Simulation summary

formula, space group, system, theory, remark, result, measured
Mg2LaZn2, I4/mmm, -2% biaxial strain in the (110) plane, HSE06, -, mean density of states in a window of roughly ±0.2 eV centred on EF 0.651 states/eV per atom; ΔE vs. the undeformed cell 6.485 meV/atom; mean biaxial stress (tension positive) -2.282 GPa, -
Ni2In-type Fe2Ge, -, -, r2SCAN, -, mean density of states in a window of roughly ±0.2 eV centred on EF 0.683 states/eV per atom; near-EF spin polarization -59.41 %; highest spin moment of any atom 2.756 Bohr magnetons, -
Pt3TeS2Se3, P3m1, -, HSE06+D3(BJ), doubtful: it relaxed to a cell whose proportions differ from the given one's by over 8%, mean density of states in a window of roughly ±0.2 eV centred on EF 0.202 states/eV per atom, -
SrCaCu2, Fm-3m, -, HSE06, -, mean density of states in a window of roughly ±0.2 eV centred on EF 0.732 states/eV per atom; ⟨vF⟩ 5.943 10⁵ m/s; modulus of rigidity (Hill average) 14.77 GPa; Hill-averaged Young's modulus 37.96 GPa; elastic stiffness c11 52.98 GPa; elastic stiffness c12 17.56 GPa, -
L10 FePt, P4/mmm, on the lattice of RuPt, MS-PBEl, -, mean density of states in a window of roughly ±0.2 eV centred on EF 0.617 states/eV per atom; ⟨vF⟩ 5.544 10⁵ m/s; near-EF spin polarization -42.51 %; highest spin moment of any atom 3.156 Bohr magnetons, "FePt (P4/mmm): ordered moment = 2.8 μB (for Fe, by neutron diffraction, on a bulk sample)"
TaO, R-3m, at 4 GPa, HISS, -, mean density of states in a window of roughly ±0.2 eV centred on EF 0.339 states/eV per atom; ⟨vF⟩ 9.837 10⁵ m/s, -
VCr3, Fm-3m, -, vdW-DF2, -, mean density of states in a window of roughly ±0.2 eV centred on EF 0.635 states/eV per atom; ⟨vF⟩ 4.765 10⁵ m/s, -
Ti4PtCu, P4/mmm, -, PBEsol, -, mean density of states in a window of roughly ±0.2 eV centred on EF 0.719 states/eV per atom; modulus of rigidity (Hill average) 60.63 GPa; Hill-averaged Young's modulus 160.6 GPa; elastic stiffness c11 226.2 GPa; elastic stiffness c12 110.2 GPa; elastic stiffness c13 133.9 GPa, -